compound  symmetry  method  remark  net magnetic moment μ [Bohr magnetons per atom]  experimental value
Sn3Ge5 (tin germanide)  P-3, #147  r2SCAN meta-GGA  -  0.00  -
CuTiS2 (copper titanium sulfide)  R3m, #160  r2SCAN+rVV10  -  0.00  -
Cr2GeO5  Cmcm  r2SCAN+U  -  0.00  -
Mg2O (magnesium oxide)  Fm-3m, #225  r2SCAN meta-GGA  -  0.00  -
SrCoN  I4/mmm  r2SCAN meta-GGA  -  0.00  -
Ni4Pd4H (nickel palladium hydride)  C2/m, #12  r2SCAN meta-GGA  -  0.49  -
intermetallic MgFeCu2  P-1, #2  r2SCAN meta-GGA  the magnetic order is undecided  0.68  -
Y2Ge3N6  Fdd2, #43  r2SCAN meta-GGA  -  0.00  -
K2SrTc2O5F2  P2_1/m, #11  r2SCAN meta-GGA  -  0.00  -
MnSc2Se4  C2/m  r2SCAN+rVV10  -  0.00  MnSc2Se4 (Fd-3m): saturation moment per atom 0.6786 μB (single crystal, in a saturating field, 0.5 K, pulsed-field magnetization to 23 T)
intermetallic BaTa3Zn5  P-3m1, #164  r2SCAN meta-GGA  the magnetic order is undecided  0.05  -
LaMg3N3 (lanthanum magnesium nitride)  C2/m, #12  r2SCAN meta-GGA  -  0.00  -
FeCl2  I-42d  r2SCAN+U+rVV10  -  0.00  FeCl2 (R-3m): saturation moment per atom 1.467 μB (single crystal, in a saturating field, 4.2 K, saturation magnetisation above the metamagnetic transition)
Sn7Ge3  C2/m  r2SCAN meta-GGA  -  0.00  -
SrMg2Ge (strontium magnesium germanide)  Pnma, #62  r2SCAN meta-GGA  -  0.00  -
Y3ScSi3 (yttrium scandium silicide)  P2_1/c, #14  r2SCAN meta-GGA  the magnetic order is undecided  0.18  -
NbTe2 (niobium telluride)  P6_3/mmc, #194  r2SCAN+rVV10  the magnetic order is undecided  0.29  -
TaCo3B2 (tantalum cobalt boride)  P2_1/m, #11  r2SCAN meta-GGA  the magnetic order is undecided  0.00  -
CuCl2 (copper chloride)  I4_1/a, #88  r2SCAN+U  -  0.33  -
AgZn2InSe4 (silver zinc indium selenide)  P3m1, #156  HSEsol  -  0.00  -
Zr6MnRu3Ga2O2  R-3m, #166  DFT (PBEsol)  -  0.09  -
LiMnSe2 (lithium manganese selenide)  P-31m, #162  r2SCAN meta-GGA  -  1.00  -
Li4Mg4Zn4Ta7VN20  P1, #1  HSE06 hybrid DFT  -  0.00  -
Na2CrF4 (sodium chromium fluoride)  P2_1/c, #14  r2SCAN+U  the magnetic order is undecided  0.57  -
Be4SiN4  P2/m  r2SCAN meta-GGA  -  0.00  -
Mg2MnSnO6  C2/m  r2SCAN+U+rVV10  -  0.00  -
TiRu2P3 (titanium ruthenium phosphide)  Pnma, #62  r2SCAN+rVV10  -  0.00  -
CsFe12Si16O48  P1, #1  r2SCAN+U+rVV10  -  0.01  -
Co2Mo2Te2O13  P1, #1  r2SCAN+U+rVV10  -  0.00  -
AlAsO4  I-4, #82  r2SCAN+rVV10  -  0.00  -
Ru7C (ruthenium carbide)  P2_1, #4  r2SCAN meta-GGA  -  0.00  -
InSi3N5  P212121  r2SCAN meta-GGA  -  0.00  -